Sr3Fe2O5Cl2 (I4/mmm): theory against experiment

Néel temperature
- lab: 590 K (by neutron diffraction, on a powder)
- calculated, r²SCAN linear response, Monte Carlo: 552 K
- calculated, r2SCAN: 550 K

Volume
- lab: 15.31 Å³/atom (diffraction)
- lab: 15.40 Å³/atom (diffraction)
- calculated, r²SCAN+rVV10: 15.23 Å³/atom
- calculated, r2SCAN: 15.49 Å³/atom
- calculated, r²SCAN+U: 15.57 Å³/atom
- calculated, PBE+D3(BJ): 15.19 Å³/atom
- calculated, PBE: 15.99 Å³/atom
- calculated, r²SCAN+U+rVV10: 15.32 Å³/atom

Band gap
- lab: 2.2 eV (ellipsometry)
- calculated, r2SCAN: 1.80 eV
- calculated, r²SCAN+rVV10: 1.79 eV
- calculated, r²SCAN+U: 2.64 eV
- calculated, PBE: 0.00 eV
- calculated, HSE06: 3.66 eV
- calculated, PBE+D3(BJ): 0.00 eV
- calculated, r²SCAN+U+rVV10: 2.64 eV

Lattice constant a
- lab: 3.942 Å (diffraction)
- lab: 3.938 Å (diffraction)
- lab: 3.947 Å (powder XRD)
- calculated, PBE+D3(BJ): 3.912 Å

Lattice constant c
- lab: 23.786 Å (diffraction)
- lab: 23.69 Å (diffraction)
- lab: 23.799 Å (powder XRD)
- calculated, PBE+D3(BJ): 23.83 Å